Simulation summary

When BiIn in P4/nmm, no. 129 (+1.6% (001) biaxial strain) is calculated with DFT-r2SCAN (remark: doubtful: it relaxed to a cell whose proportions differ from the given one's by over 8%), the softest optical mode frequency at q = 0 (negative if unstable) is 39.10 cm⁻¹.

When CKN in Pmmn, no. 59 is calculated with DFT (LDA) (remark: without LO-TO splitting), the maximum zone-center phonon frequency (no LO-TO splitting) is 2129 cm⁻¹.

When Ge3PbSe2Te2 in Cm, no. 8 is calculated with PBEsol0, the calculated lowest direct band-gap energy E_dir is 1.415 eV.

When AlAuIn4Te8 in P-42m, no. 111 is calculated with DFT-PBEsol, the calculated bandgap is 0.31 eV.

We ran rMS-RPBEl on Cu2VW in Cmmm, no. 65 and found that its atomic volume is 13.1 Å³/atom.

When Cu2InGaSe4 in I-4 (+1% uniaxial strain along [110]) is calculated with SevenNet-0 (machine-learned potential) (remark: without LO-TO splitting), the maximum zone-center phonon frequency (no LO-TO splitting) is 206 cm⁻¹.

When Al5GaN6 in P3m1, no. 156 (uniaxially strained by -2% along [0001]) is calculated with PET-OMat-S (machine-learned potential), the total energy per atom referenced to zero strain is 5.444 meV atom⁻¹ and the longitudinal stress in uniaxial tension (+) or compression (−) is -7.973 GPa.

When InLu2N5Sc2 in R3m, no. 160 is calculated with DFT-PBEsol, the ΔE_f is -1.54 eV atom⁻¹.

We ran PET-OMAD-S (machine-learned potential) on BaCdBiBr in R-3m and found that its softest optical mode frequency at q = 0 (negative if unstable) is 20.40 cm⁻¹.

When BaCdCu in P-6m2, no. 187 is calculated with BLYP, the bulk modulus K is 38 GPa.

We ran DD-RSH-CAM+SOC on Pb2SSeSn2Te2 in Pm, no. 6 (remark: doubtful: the gap is so narrow that the bands may be crossed or inverted) and found that its calculated lowest direct band-gap energy E_dir is 0.102 eV.

We ran DFT-r2SCAN on O6Ru2Sr in P-31m, no. 162 (-4.5% (0001) biaxial strain) and found that its lattice parameter a is 5.021 Å, its cell parameter along the c axis is 5.465 Å, its theoretical density is 5.368 g/cc, its ⟨d_NN⟩ is 1.979 Å, its minimum distance from O to its nearest neighbors is 1.914 Å and its maximum first-shell O–neighbour separation r_max is 1.914 Å. Measurements on unstrained O6Ru2Sr (P-31m) find a = 5.206, c = 5.235 Å (295 K, powder diffraction).

We ran r2SCAN+rVV10 on half-Heusler FeTeTi and found that its atomic volume is 16.5 Å³/atom.

When AuLa2Pt in Amm2, no. 38 is calculated with DFT-r2SCAN, the atomic volume is 26.5 Å³/atom.

When IrNbSi2 in Pmc21, no. 26 is calculated with PET-OMat-S (machine-learned potential), the ΔE_f is -0.39 eV atom⁻¹.

We ran DFT-PBEsol on GeNbRh in F-43m, no. 216 (remark: doubtful) and found that its ε(0) is 31.2.